Simulation summary

1. PbSnHfTiO6 in F-43m: SevenNet-0 (machine-learned potential) volume 13 Å³ per atom
2. hexagonal LiO in P63/mmc, +1.6% uniaxial strain along [11-20]: PBEsol volume 8 Å³ per atom [experimental value: unstrained LiO (P63/mmc): volume 8.47 Å³/atom (diffraction)]
3. rhombohedral LiBiO3 in R-3c, No. 167, -2% biaxial strain in the (0001) plane: SevenNet-l3i5 (machine-learned potential) volume 12 Å³ per atom
4. tetragonal ordered Ta0.5Nb0.5C in P4/mmm, No. 123, -0.75% biaxial strain in the (110) plane: SevenNet-l3i5 (machine-learned potential) volume 11 Å³ per atom
5. tetragonal ZrSiO4 in P-4m2, No. 115: MACE-MPA-0 (machine-learned potential) volume 11 Å³ per atom [experimental value: ZrSiO4 (I41/amd): volume 10.88 Å³/atom (diffraction)]
6. cubic double perovskite Sr2GaSbO6, -1% biaxial strain in the (110) plane: PET-MAD-S 1.6+D3(BJ) (machine-learned potential) volume 12 Å³ per atom
7. BSb in P63mc: PBEsol volume 18 Å³ per atom
8. NbMo2S3Se3 in P3m1, +2.25% biaxial strain in the (0001) plane: PBE+D3(BJ) volume 19 Å³ per atom
9. hexagonal LaBaPI2 in P-6m2, No. 187, at 6 GPa: rVV10 volume 39 Å³ per atom
10. rhombohedral Ru3Rh in R-3m, No. 166: PBE volume 14 Å³ per atom
11. cubic Lu2AgTl in Fm-3m, No. 225, at 1.5 GPa: optB88-vdW volume 23 Å³ per atom
12. cubic GdFeO3 in Pm-3m, No. 221, at 20 GPa: PET-OMat-S (machine-learned potential) volume 10 Å³ per atom [experimental value: GdFeO3 (Pnma) at ambient pressure: volume 11.50 Å³/atom (diffraction)]
13. BaSrHf2O6 in P4/mmm, -0.75% biaxial strain in the (001) plane: PBEsol volume 14 Å³ per atom
14. tetragonal MoFeGa in I4mm, No. 107, +2.4% uniaxial strain along [001]: SevenNet-0 (machine-learned potential) (remark: doubtful: it relaxed to a cell whose proportions differ from the given one's by over 8%) volume 14 Å³ per atom
15. tetragonal NaCuLu2O4 in I-4m2, No. 119: PBEsol volume 12 Å³ per atom
16. rhombohedral LuAlO3 in R3c, No. 161: PBE volume 10 Å³ per atom
17. Co2NiSn2S2 in C2/m, +1% uniaxial strain along [001]: MACE-MPA-0 (machine-learned potential) volume 16 Å³ per atom
18. tetragonal ordered Mg0.5Hg1.5PbS3 in P4/mmm, No. 123: PET-MAD-S 1.6 (machine-learned potential) volume 23 Å³ per atom
19. orthorhombic Zr3Ta3Ga4 in Amm2, No. 38, +1.6% biaxial strain in the (001) plane: PET-OMat-S (machine-learned potential) volume 19 Å³ per atom
20. monoclinic ordered W0.6Mo0.4Si2 in C2/m, No. 12, -1% uniaxial strain along [001]: PBEsol volume 13 Å³ per atom
21. monoclinic Rb2TeO3 in C2/m, No. 12, -2% biaxial strain in the (010) plane: PBEsol volume 23 Å³ per atom [experimental value: unstrained Rb2TeO3 (C2/m): volume 22.73 Å³/atom (diffraction)]
22. cubic MnN2O6 in Pa-3, No. 205, -1% uniaxial strain along [111]: PET-OMat-S (machine-learned potential) volume 13 Å³ per atom [experimental value: unstrained MnN2O6 (Pa-3): volume 11.85 Å³/atom (diffraction)]
23. wurtzite GaSb, +1.2% biaxial strain in the (0001) plane: PBEsol volume 29 Å³ per atom
24. tetragonal SrZn2Ge2 in I4/mmm, No. 139, +1% uniaxial strain along [100]: r2SCAN volume 20 Å³ per atom